Calculated properties

baddeleyite-type HfO₂, molybdenum atom occupying a hafnium lattice site (MoHf), charge -2, spin 1, about C1 symmetry, nucleus: Hf with 7 O at 1.99 to 2.28 Å, 3.93 Å from the atom with the most spin | DD-PBE0 on HSE06 geometries (remark: hardly checked against measurements for such a metal; this charge is never the stable one; the isotropic part lacks core polarization) | Hf-177 isotropic HFCC: 4.76 MHz | dipolar ¹⁷⁷Hf hyperfine coupling constant T (A∥ = a_iso + 2T): 0.31 MHz
antipolar o-Hf₀.₅Zr₀.₅O₂ (010) film (Pbca, freestanding, 6 cation layers thick), bare slab biaxially strained by -3%, Hf and Zr on alternating cation planes, indices based on a 10.0 × 5.2 × 5.1 Å unit cell | r²SCAN+rVV10 (remark: not checked against measurements) | in-plane stress σ along the 4.91 Å cell vector (bulk reference at the same strain, + tensile, − compressive): -12.32 GPa | tension-positive in-plane stress of the strain-matched bulk at right angles to the 4.91 Å cell edge: -11.36 GPa | σ_12 magnitude for bulk material strained to match the film (axis 1 along the 4.91 Å cell edge, axis 2 in-plane): 0.01 GPa | surface stress component parallel to the 4.91 Å lattice vector (positive = tensile): 1.76 N/m | surface stress in the in-plane direction orthogonal to the 4.91 Å edge of the surface cell (positive values tensile): 0.87 N/m | surface shear stress magnitude along the 4.91 Å cell vector: 1.67 N/m
hexagonal NaTl (space group P6₃/mmc), crystal structure from r2SCAN | HSE06 + Boltzmann transport with a constant mean free path (remark: the same calculation in r2SCAN missed its lab check; so anisotropic that a polycrystal's value can lie far from the mean) | ordinary R_H at 295 K (H ∥ a, low-field limit, negative if electron-like): -91.7 ×10⁻¹⁰ m³/C | initial slope dρ_H/dB of the ordinary Hall resistivity at 295 K for B ∥ c (negative if electron-like): -19.1 ×10⁻¹⁰ m³/C | 295 K ordinary Hall coeff. (low field, avg. over directions, − for electrons, + for holes): -67.5 ×10⁻¹⁰ m³/C
wurtzite Al0.67Sc0.33N with Be on 4.17% of the cation sites and O on 4.17% of the anion sites, stress-free, one quasi-random Al30Sc16Be2N46O2 cell, uniform polarization reversal through the layered hexagonal structure | HSE06 on r²SCAN+rVV10 geometries (remark: not checked against measurements) | energy barrier for polarization reversal: 90.9 meV per formula unit
CpH on W(110) | detailed balance with unit sticking on RPBE//rev-vdW-DF2 (remark: the same calculation in rev-vdW-DF2 missed its lab check on binding energies) | desorption rate constant at 200 °C, log10(k/s⁻¹): 5.0 | desorption rate constant at 300 °C, log10(k/s⁻¹): 7.2 | desorption rate constant at 400 °C, log10(k/s⁻¹): 8.8
bare Mo(110), reaction InCp → C5H4In* + H* (by C-H scission; InCp = (cyclopentadienyl)indium), 1.12 nm² cell | rev-vdW-DF2//r²SCAN+rVV10 (remark: not checked against measurements) | energy change of reaction from isolated reactants to adsorbed products: -2.98 eV
gaseous La(NEt2)3 | PBE0-D3(BJ) | molecular dipole moment: 3.09 D | highest occupied molecular orbital (HOMO) energy: -5.12 eV | calculated ΔE_HOMO-LUMO: 4.16 eV | ZPE: 1078.9 kJ/mol | standard entropy S° at 298 K: 685 J/(mol K) | calculated harmonic wavenumber of the strongest IR absorption band: 2919 cm^-1
gas-phase reaction B(tBu)Cl2 → BCl2 + tBu | a collision-limit estimate on ωB97M(2)//PBE0-D3(BJ) (remark: not checked against measurements) | log10 of the upper limit to the high-pressure-limit rate constant (s⁻¹) at 200 °C: -25.6 | log10 of the upper limit to the high-pressure-limit rate constant (s⁻¹) at 300 °C: -17.7 | log10 of the upper limit to the high-pressure-limit rate constant (s⁻¹) at 400 °C: -12.2
tetragonal Ni₃P (space group I4̄) | rev-vdW-DF2 | volume per atom: 11 Å³ per atom [measured: volume = 10.98 Å³/atom (diffraction)]
gas-phase reaction Al(C2H5)2(dmap) → Al(C2H5)(dmap) + C2H5, dmap: 1-dimethylamino-2-propoxide | r²SCAN+rVV10//PBE0-D3(BJ) (remark: not checked against measurements) | heat of reaction, ΔH, at 298 K: 305.7 kJ/mol
the reaction Sc(MeCp)3* + H* → Sc(MeCp)2* + MeCpH* on Al/Sc-terminated Al3Sc(111), MeCpH: 1-methylcyclopentadiene | optB88-vdW//rev-vdW-DF2 (remark: this method puts whole depositions too far uphill) | reaction energy at infinite separation of the adsorbed species: 0.16 eV
amorphous InGaZnO₄ surface with OH at an areal density of 6.9 nm⁻², surface Ga atom (bonded to 4 O, and to O of the adsorbate; 2.4 Å below the adsorbate-free surface's top heavy atom) beside intact adsorbed HCOOH, surface coverage 0.86 nm⁻² | HSE06 ΔSCF on r²SCAN+rVV10 geometries (remark: its lab check passed, but had no case like this; one small patch, and a learned potential made the glass; the surface is metastable, as it has a lower form; its calibration, in a metal, may not carry over) | Ga 2p3/2 XPS binding energy referred to the vacuum level of the surface before adsorption and calibrated to a single measured peak: 1122.51 eV
LiPtGa2 (space group Fm-3m) | LAK (remark: not checked against measurements) | ρλ at constant λ: 10.2 ×10⁻¹⁶ Ω m²
adsorbate-free Ge(001)-(2×1), reaction SiH3Cl(g) → SiH2Cl* + H* (dissociative adsorption) at neighbouring atoms of two dimers in one row (bare Ge and bare Ge), 2.56 nm² surface cell | r²SCAN+rVV10 | new Si-Ge bond length in the product: 2.37 Å | new H-Ge bond length in the product: 1.54 Å
cyclo[C(CHCH₃)CHCHCHCH](ads) + O(ads) → cyclo[C(CHCH₂)CHCHCHCH](ads) + OH(ads) on Ru(0001) | r²SCAN+rVV10//rev-vdW-DF2 (remark: the same calculation in rev-vdW-DF2 missed its lab check) | ΔE‡ from the separately adsorbed reactants: 1.58 eV
clean anatase TiO₂(101) surface, ordered monolayer of the phosphonic acid C10H6F17O3P (R-PO(OH)2 → RPO3H* + H*, R = 1H,1H,2H,2H-perfluorodecyl, H* on a surface anion) | BEEF-vdW on rev-vdW-DF2 geometries (remark: this kind of calculation missed its lab check) | molecular areal density of lowest energy per molecule (candidates 2.07, 2.58 and 3.45): 3.45 molecules/nm²
hexagonal Os (space group P6₃/mmc), free-standing [21̄1̄0] nanowire (d = 0.63 nm), 6 atoms per unit cell | PBEsol + non-self-consistent spin-orbit coupling on rescaled r²SCAN geometries | electronic density of states at the Fermi energy, N(E_F): 1.65 states/(eV atom)
zinc blende AlN co-doped with 25% Mg and 25% Zr on the cation sites, zero stress, one Al₂₄Mg₁₂Zr₁₂N₄₈ special quasirandom structure (SQS) | PBEsol (remark: the same calculation in HSE06 missed its lab check) | calculated band-gap energy (counting any defect levels): 1.5 eV
Cl in place of one Mo atom 5.0 Å below the Si-terminated tetragonal MoSi2(112) surface, Cl relaxes off the site | r²SCAN+rVV10 on rescaled rev-vdW-DF2 geometries (remark: the same calculation in rev-vdW-DF2 missed its lab check on pure metals) | substitution energy ΔE_sub (Cl source: HCl gas minus 0.5 H₂, Mo sink: solid Mo): 7.14 eV
wurtzite-type GaN with strontium substituted on 8.33% and zirconium on 8.33% of the cation sites, stress-free, single Ga₄₀Sr₄Zr₄N₄₈ special quasirandom structure, lowest-barrier path found without constraints for polarization reversal in 48 formula units | PBEsol (remark: not checked against measurements) | energy barrier for polarization reversal: 86.6 meV per formula unit
GaN, arsenic-vacancy pair (AsN–VN), charge +3, atom: As with 4 Ga at 2.24 to 2.32 Å, part of the defect | PBEsol ΔSCF on r²SCAN geometries (remark: such values missed their lab check) | As 3d core-level shift with respect to As_Ga in the +2 charge state: -3.27 eV
AlH(CH₃)I on Al-terminated Al₃Ti(110) | detailed balance with unit sticking on rev-vdW-DF2 (remark: this method missed its lab check on binding energies) | desorption rate constant at 200 °C, log10(k/s⁻¹): -2.4 | desorption rate constant at 300 °C, log10(k/s⁻¹): 1.0 | desorption rate constant at 400 °C, log10(k/s⁻¹): 3.4
otherwise H-covered Si(110), band of the bend of SiH bonded to three Si (mixed with the rock of BH2 bonded to Si; 7 modes per cell) at the reacting site after the step BH3(g) → BH2* + H* (at two bonded surface atoms (bare Si and bare Si)), 1.3 nm² cell | PBEsol (remark: the product may have lower forms) | intensity-weighted harmonic frequency ΣI_iω_i/ΣI_i: 596 cm^-1
hexagonal SiC (space group P6₃mc), substitutional Sc on the Si site at the (4,4) quadruple Shockley stacking fault on the (0001) plane, 4H, Zhdanov sequence towards the Si face, q = -1 | PBEsol on rescaled r²SCAN geometries (VASP) (remark: not checked against measurements; uncertain by about 0.01 eV from the potential step across the fault) | energy change on moving the guest from a bulk cubic site on its lower-energy side of the polar fault to the site nearest the fault plane (negative if bound): 0.357 eV | energy change on moving the guest from a bulk cubic site on its lower-energy side of the polar fault to the lowest-energy site near the fault (negative if bound): 0.149 eV
a-Al₂O₃ slab with 7.2 surface OH per nm², reaction C3H9Si* + H2O → C3H10OSi + H* at a full inhibitor layer of (dimethylamino)trimethylsilane (bound by SiMe3(NMe2) + H* → SiC3H9* + C2H7N; 2.7 per nm²), 1.11 nm² supercell | optB88-vdW//r²SCAN+rVV10 (remark: r2SCAN+rVV10 missed its lab check on layers' densities and losses; a higher saddle may lie on the way; a lower path may exist; one patch of a glass that a learned potential made; the slab has a lower form) | activation energy from the adsorbed state: 1.74 eV | ΔE_TS (vs. separated reactants): 0.93 eV
aqueous cleavage of the Sn-O bond of Sn(CH3)(OH)2-OSn(OH)2CH3 (a cluster model of a tin-oxo resist) by two HF, via initial addition of the incoming ligand to the metal, 1 M etchant as a preformed complex, 3 added explicit waters | LC-ωPBE-D3(BJ)/SMD//B3LYP-D4 (remark: this method missed its lab check; includes the metal's uptake of water; the metal may hold too few waters; forms with a further bridge, which can be much lower, were left out) | reactant-complex free energy at 25 °C, referenced to the free reactants: -26.0 kJ/mol | Gibbs free energy of the first transition state (Sn-F bond formation) relative to the separated reactants at 25 °C: 10.0 kJ/mol | relative Gibbs energy of intermediate 1 (bond intact, new group other than H2O on the metal center, 25 °C, separated reactants = 0): -26.4 kJ/mol | ΔG of the second intermediate vs. separated reactants (bond intact, new ligand other than H2O on the metal, 25 °C): -44.7 kJ/mol | Gibbs free energy at 25 °C of the 3rd intermediate (bond uncleaved, newly coordinated non-aqua ligand on the metal) minus that of the isolated reactants: -65.7 kJ/mol | ΔG‡ of TS4 measured from the separated reactants at 25 °C (step with 3 H transfers): -39.0 kJ/mol
an isolated pair of neutral He and Ta atoms, lowest electronic state found, positive if the Ta end is positive | scalar-relativistic r²SCAN | μ at 2.4 Å separation: -1.05 D | μ at 2.6 Å separation: -0.83 D | μ at 2.8 Å separation: -0.64 D | μ at 3 Å separation: -0.48 D | μ at 3.25 Å separation: -0.33 D
Hf(NEt2)4 adsorbed on hydroxylated monoclinic ZrO2(-111), with 4.5 bridging OH per nm², coverage 0.56 per nm², reacted: HfC16H41N4 (with H from the surface, on O) | r²SCAN+rVV10 (remark: not checked against measurements; other products may be lower) | E_ads for reactive adsorption from the gas phase (negative if exothermic): -2.09 eV
rutile MgF₂, antimony atom occupying a magnesium lattice site (SbMg) | r²SCAN with HSE06 band edges (remark: the host's gap may be too narrow) | (+1/0) defect level above the top of the valence band: 6.72 eV | (+1/0) defect level below the bottom of the conduction band: 2.74 eV | (0/-1) defect level above the top of the valence band: 7.90 eV | (0/-1) defect level below the bottom of the conduction band: 1.57 eV | (-1/-2) defect level above the top of the valence band: 8.56 eV | (-1/-2) defect level below the bottom of the conduction band: 0.91 eV
coincidence interface of Rh(111) with N-terminated WC-type TaN(0001), domain-matched at 16:13 surface unit cells, 13.9° twist, TaN carrying strains of 1.5% and 1.5% | PBEsol (remark: not checked against measurements; an idealized interface) | work of separation for cohesive failure in the Rh, leaving its interfacial layer bonded to the other side: 4.81 J m-2
tetragonal (P42/nmc) ZrO2 with La on 12.5% of the cation sites and compensating vacancies on 3.12% of the O sites, with the dopants filling adjacent cation planes in turn, normal to the polar phase's a axis, no applied stress or strain, modeled with a Zr₂₈La₄O₆₂ cell | HSE06 (remark: not checked against measurements; the tetragonal cell is distorted, and is tetragonal only on average) | shortest lattice parameter of the pseudocubic cell: 5.157 Å | intermediate pseudo-cubic cell parameter: 5.196 Å | largest pseudocubic lattice parameter: 5.208 Å
fully dehydroxylated α-quartz SiO₂(0001) surface terminated by siloxane bridges, reaction BCl3 → BCl2* + Cl* (dissociative adsorption), 1.44 nm² supercell | transition-state theory on HSE06-D3(BJ)//r²SCAN+rVV10 with a ωB97M-V cluster correction (remark: r2SCAN+rVV10 missed its lab check on barriers; may be largely strain) | lg(k/s⁻¹) for passage over the barrier from the adsorbed state at 300 °C: -18.8 | lg(k/s⁻¹) for passage over the barrier from the adsorbed state at 400 °C: -14.3